crystal, space group, system, functional, remark, result, expt.
Y2ZnSn, "P-1, No. 2", "In substituting for Sn, 1 in 8", LDA, doubtful: it includes the strain energy of another functional's geometry, substitution energy E_sub 0.77 eV, -
SnGeSeTe, "R3m, No. 160", -, LDA, -, calculated largest gap near EF 0.439 eV; calculated HOMO-LUMO gap 0.439 eV, -
Ba2MgAu6Si (11-20) surface, "R-3m, No. 166", 10.1 Å film, r2SCAN+SOC, doubtful: it includes the strain energy of another functional's geometry, surface formation energy 0.69 J/m^2, -
Ta2VN3, P-6m2, "C substituting for N (next to 6 Ta), 1 in 12", r²SCAN, -, DOS within ~0.4 eV of EF 0.265 states/eV per atom, -
Hf4AuC2P, P-6m2, -, optPBE-vdW, doubtful: it includes the strain energy of another functional's geometry, formation energy from the elements -0.98 eV/atom, -
HgZn3S3Se, "R3m, No. 160", "neutral Se monovacancy, 32-atom cell", HSE06, -, calculated largest gap near EF 1.983 eV; calculated HOMO-LUMO gap 1.983 eV, -
Hf3N4 (001) surface, "C2/m, No. 12", 10.8 Å film, HSEsol, doubtful: it includes the strain energy of another functional's geometry, surface formation energy 1.49 J/m^2, -
Hf2Ti2SSe7, "P3m1, No. 156", "neutral Ti on the Hf site (next to 3 S and 3 Se), 36-atom cell", HSE06+D3(BJ), -, DOS within ~0.4 eV of EF 0.068 states/eV per atom, -
ZrNbRuC (11-20) surface, "P-6m2, No. 187", 7.8 Å film, HSE06, doubtful: it includes the strain energy of another functional's geometry, surface formation energy 2.23 J/m^2, -
AgGeSiP3, Cm, "(010) surface, 3.8 Å film", PBEsol, -, EA 4.43 eV, -
In7As2Sb5, C2/m, "Sn substituting for As, 1 in 6", v2-sregTM, -, DOS within ~0.4 eV of EF 0.545 states/eV per atom, -
ScMn6GaGe5, "P-6m2, No. 187", -, r²SCAN, -, a 5.107 Å; unit-cell parameter c 8.175 Å, -
CuMnBiSe3, "P2_1/m, No. 11", -, PBEsol, not the ground state, lowest zone-centre optic mode frequency (negative when imaginary) 24.18 cm⁻¹, -
GeO2 (010) surface, "Pna2_1, No. 33", 14.3 Å film, PBEsol, -, calculated VBM–CBM gap 2.17 eV, "bulk GeO2 (rutile, P42/mnm): band gap 4.68 eV (10 K, optical absorption)"
Ga2AlSb3, "Pmm2, No. 25", -, PBE0, -, calculated largest gap near EF 1.590 eV; calculated HOMO-LUMO gap 1.590 eV, -
Cs2Pt2NiSe4, "Fmmm, No. 69", -, r2SCAN+rVV10, -, electron band mass 1.24 mₑ, -
Ti2SbTe2, R-3m, "sheet, 3 layers", r2SCAN+D3(BJ), -, DOS within ~0.2 eV of EF 0.598 states/eV per atom, -
wurtzite CuH (11-20) surface, -, 7.1 Å film, rSCAN, doubtful: it includes the strain energy of another functional's geometry, surface formation energy 0.51 J/m^2, -
Hf3ZrC4, P4/mmm, -, r²SCAN, -, a 3.294 Å; unit-cell parameter c 9.318 Å, -
Nb3Si2, "P4/mbm, No. 127", -, PBEsol, -, bulk elastic modulus 206 GPa, -
BaY2Ag3, -, "(110)-oriented film, about 8 Å thick (on the ordered crystal's own axes), with Eu for the outermost Ba", r²SCAN, -, DOS within ~0.2 eV of EF 0.892 states/eV per atom; DOS spin polarization near EF 8.62 %; maximum atom-resolved spin moment 7.115 Bohr magnetons, -
Pb2SSe, "Cm, No. 8", "As substituting for S (site 3 of 3), 16.7% As", HSE06, -, calculated HOMO-LUMO gap 0.000 eV, -
Ta4W2Mo3, "P-3m1, No. 164", "Cr substituting for Mo (8-fold site), 1 in 12", optB88-vdW, -, DOS within ~0.4 eV of EF 0.619 states/eV per atom, -
Mg4IrCu2, "R-3m, No. 166", -, HSE06, -, DOS within ~0.2 eV of EF 0.365 states/eV per atom, -
PdCoO2 delafossite, -, "Sc substituting for Co, 1 in 7", LDA, -, DOS within ~0.4 eV of EF 0.415 states/eV per atom, -
A15-type V3Ge, -, "Cr substituting for vanadium, 1 in 24", r²SCAN, -, DOS within ~0.4 eV of EF 1.159 states/eV per atom, -
Al7P2As5, "I-4m2, No. 119", "neutral P interstitial, 70-atom cell", HSE06, -, largest displacement magnitude among host-lattice atoms 0.923 Å, -
α′-CoFe, -, "Si substituting for Fe, 1 in 16", PBEsol, -, substitution energy E_sub -1.39 eV, -
HfTi3C3N, "R3m, No. 160", "Pb substituting for Ti (site 2 of 3), 8.33% Pb", PBEsol, -, DOS within ~0.4 eV of EF 0.242 states/eV per atom, -
HfPtS3Se, Pm, "sheet, 2 layers", MS-PBEl, doubtful, EA 5.22 eV, -
NaO, Immm, "(010) surface, 4.8 Å film", r2SCAN+rVV10, -, calculated Eg^dir 2.062 eV, -
Mg5Pd, "P31m, No. 157", "neutral Mg monovacancy (next to 10 Mg and 2 Pd), 72-atom cell, Mg-rich", HSE06, doubtful: it includes the strain energy of another functional's geometry, ΔEf 0.80 eV, -